DFT results

rev-vdW-DF2 run on tetragonal LiSbTe₂(100) slab in P4̄2₁m, 7.3 Å slab (remark: doubtful: it includes the strain energy of another functional's geometry) finished: surface energy = 0.36 J/m2
PBE run on Ga3Al2Sb5 in R3m, (11-20) surface, 4.4 Å film finished: valence band maximum below the vacuum level = 4.94 eV
PBEsol run on rhombohedral PbSiGe₃C₅ in R3m finished: mean atomic volume = 12.7 Å³ per atom
r2SCAN run on tetragonal Si₃C in P4̄m2, neutral O at an interstitial site (Oᵢ), supercell of 32 atoms finished: density of states within about 0.4 eV of the Fermi energy = 0.119 states/eV per atom
LDA run on orthorhombic NbWMo(010) slab in Fmm2, 9.0 Å slab finished: density of states within about 0.2 eV of the Fermi energy = 0.731 states/eV per atom
PBE run on triclinic Pb₄Sb in P1̄, substitutional Al on the Pb site (AlPb) (next to 10 Pb and 2 Sb), substituted fraction x = 1/28 (remark: doubtful: the cells may differ in a second way, such as a distortion that only some of them made, so their differences needn't come from the stated change) finished: average distance from the impurity site to the 12 nearest atoms = 3.444 Å
PBEsol run on Hf₂S₂TeSe, 2D slab finished: electron work function = 4.91 eV
PET-OMat-S (machine-learned potential) run on L12 Ni₃Pt finished: ΔHf = -0.07 eV per atom
optB88-vdW run on cubic HfZrMo₄ in F4̄3m, substitutional Ta on the Zr site (TaZr), substituted fraction x = 1/4 (remark: doubtful: it includes the strain energy of another functional's geometry) finished: substitution energy = 0.57 eV
HSE06 run on wurtzite InSb(101̄0) slab, 12.1 Å slab finished: CBM depth below vacuum = 3.88 eV [experiment: InSb (F-43m): electron affinity 4.59 eV]
PBE run on hexagonal NaBaP(101̄0) slab in P6̄2m, 13.6 Å slab (remark: doubtful: it includes the strain energy of another functional's geometry) finished: surface energy = 0.55 J/m2
r2SCAN run on rhombohedral SrHfSb₂ in R3̄m finished: lattice constant a = 4.288 Å, c lattice constant = 22.66 Å
r2SCAN run on cubic Al in Fm3̄m, neutral C at an interstitial site (Cᵢ), 27-atom simulation cell, with respect to the elemental phases (remark: doubtful: it includes the strain energy of another functional's geometry) finished: E_form = 1.33 eV
LDA run on B2 ScRh, neutral vacant Rh site (VRh), 32-atom host supercell, Rh-rich regime (remark: doubtful: it includes the strain energy of another functional's geometry) finished: E_form = 2.51 eV
PBE run on tetragonal Fe₂Co₃Al in P4/mmm finished: c33 = 267.8 GPa, c44 = 132.9 GPa, maximum local spin moment = 2.783 μ_B
optB88-vdW run on orthorhombic Al₆P₂AsSb₃ in Pmm2, neutral vacant Sb site (VSb) (site 3 of 3), supercell of 48 atoms finished: total magnetic moment per cell = 0.966 μ_B, maximum local spin moment = 0.235 μ_B
PBEsol run on CuAu-I-type Ga₂SbAs finished: mean atomic volume = 25.7 Å³ per atom
PBE run on orthorhombic RbYCdAs₂(010) slab in Cmc2₁, 15.0 Å slab finished: CBM depth below vacuum = 3.07 eV
RPBE run on monoclinic SnGe₂O₆ in C2, substitutional Ag on the Sn site (AgSn), substituted fraction x = 1/4 (remark: doubtful: it includes the strain energy of another functional's geometry) finished: substitution energy = 7.08 eV
PBEsol run on tetragonal Ba₂FeNbO₆ in P4/mmm finished: lattice constant a = 3.993 Å, c lattice constant = 8.261 Å
r2SCAN+SOC run on monoclinic HfZrN₂ in C2/m (remark: doubtful: it includes the strain energy of another functional's geometry) finished: ΔHf = -1.92 eV per atom
HSEsol run on rhombohedral Ba₂OS(112̄0) slab in R3̄m, 8.3 Å slab finished: valence band maximum below the vacuum level = 4.46 eV
SevenNet-l3i5 (machine-learned potential) run on 1T-TiS₂, neutral S interstitial (Sᵢ), +1.5% biaxial (0001) strain, 27-atom supercell, Ti-rich conditions (remark: doubtful: it includes the strain energy of another functional's geometry) finished: E_form = 4.30 eV
r2SCAN run on tetragonal ThGeTe(100) slab in I4/mmm, 8.3 Å slab (remark: doubtful: the cells may differ in a second way, such as a distortion that only some of them made, so their differences needn't come from the stated change) finished: surface energy = 0.98 J/m2